DFT results

WMnRuAl intermetallic (No. 216) / r²SCAN (remark: without LO-TO splitting) / top optical phonon 340 cm⁻¹
Ba4Mg2PdAuSn4 (No. 44) / HSE12s / volume 33.5 Å³ per atom
SrZnGa2Sn intermetallic (No. 44) / HSE / density of states within about 0.2 eV of the Fermi level 0.156 states/eV per atom
SnPb3S3Se (No. 160) / r²SCAN / volume 26.8 Å³ per atom
lead aluminum zirconium oxide (PbAl2ZrO6) (No. 164) / r²SCAN / hole mass (harmonic mean over directions) 1.517 m_e
Ga2AlB2N5 (No. 44), under 4 GPa / r2SCAN+rVV10 (remark: without LO-TO splitting) / top optical phonon 1027 cm⁻¹
ScInCO (R-3m) / MS0 (remark: doubtful: it includes the strain energy of another functional's geometry) / energy of formation -1.16 eV per atom
K2Na2GeO4 (C2/m) / HSE / lowest optical phonon at the zone centre (negative if imaginary) -192.1 cm⁻¹
CoPtCu intermetallic (No. 44) / HSE (remark: without LO-TO splitting) / top optical phonon 225 cm⁻¹
NaNO3 (No. 155) / DSH / calculated smallest direct gap 9.282 eV
Cd2Hg2SSe3 (P3m1) / r2SCAN+D3(BJ) / energy of formation -0.49 eV per atom
Pb7Se6Te (No. 160) / DFT-LDA / mean electron mass 0.39 electron masses
LuTiGa intermetallic (No. 129) / GGA-PBEsol / resistivity at 300 K 68.7 μΩ cm
rhombohedral Sb (R-3m) / DFT-LDA / lowest optical phonon at the zone centre (negative if imaginary) 101.8 cm⁻¹
Hf4NbWAl6 (C2/m) / MS-PBEl / volume 17.6 Å³ per atom
LaNaOSe (No. 129), fixed LaAgOSe cell / r²SCAN / static permittivity 14.4
wurtzite GaSb / r²SCAN / calculated band gap 0.41 eV [experiment: GaSb (P63mc): band gap 0.84 eV (nanostructure, monochromated valence EELS onset)]
titanium nitride (Ti3N4) (No. 12) / PET-OMAD-S (machine-learned potential) / bulk modulus 212 GPa [experiment: Ti3N4 (I-43d): bulk modulus 290 GPa (X-ray P-V equation of state in a diamond anvil cell)]
ordered AlAs0.5Sb0.5 (No. 31), under 1.5 GPa / r²SCAN (remark: without LO-TO splitting) / top optical phonon 368 cm⁻¹
indium vanadium oxide (InVO4) (No. 63), +1.6% axial strain along [100] at fixed cross-section / GGA-PBEsol / calculated band gap 3.06 eV
BaSeO4 (No. 141) / mBEEF / energy of formation -1.94 eV per atom [experiment: BaSeO4 (Pnma): formation enthalpy -1150 kJ/mol]
scandium hafnium nitride (ScHfN) (No. 187) / PET-OMat-S (machine-learned potential) / volume 15.6 Å³ per atom
SnGeSeTe (No. 31) / PBEsol0 / calculated band gap 1.34 eV
ottemannite (Sn2S3) (Pnma), +1.5% uniaxial strain along [010] / PBEsol0 / volume 23.3 Å³ per atom [experiment: unstrained Sn2S3 (Pnma): volume 23.28 Å³/atom (diffraction)]